Computed values

| Compound | Symmetry | Case | Functional | Remark | Result | measured |
|---|---|---|---|---|---|---|
| tetragonal Cu2AgSbTe4 | I-42m, No. 121 | (110)-plane biaxial strain: -0.75% | r²SCAN | - | lattice strain perpendicular to the (110) planes 0.672 % | - |
| trigonal strontium bismuth oxide SrBi2O6 | P-31m, No. 162 | - | r²SCAN | without LO-TO splitting | highest-frequency Γ mode without LO–TO splitting 575 cm-1 | - |
| NbV3Au3 | P6mm | - | r²SCAN | not the ground state; doubtful | theoretical band gap E_g 0.00 eV | - |
| cubic Mg-Hf-Ir-Zn compound MgHfIrZn | F-43m, No. 216 | - | optPBE-vdW | - | formation energy per atom -0.53 eV/atom | - |
| hexagonal lithium peroxide | P-62m, No. 189 | at 9 GPa | HSE06 | - | theoretical direct gap E_g,dir 5.197 eV | LiO (P63/mmc) at ambient pressure: optical gap 3.0 eV (powder, 295 K, UV/Vis diffuse reflectance) |
| cubic Mg-Sc-Pd-Sn compound MgScPdSn | F-43m, No. 216 | - | AM05 | - | formation energy per atom -0.61 eV/atom | - |
| hexagonal barium strontium oxide BaSr5O6 | P-62m, No. 189 | - | HSE06 | doubtful: it includes the strain energy of another functional's geometry | mixing energy relative to BaO and SrO in the P63/mmc structure 11.53 meV/atom | - |
| rhombohedral Hf-Nb-Mo compound HfNbMo3 | R3m, No. 160 | - | r²SCAN | - | theoretical band gap E_g 0.00 eV | - |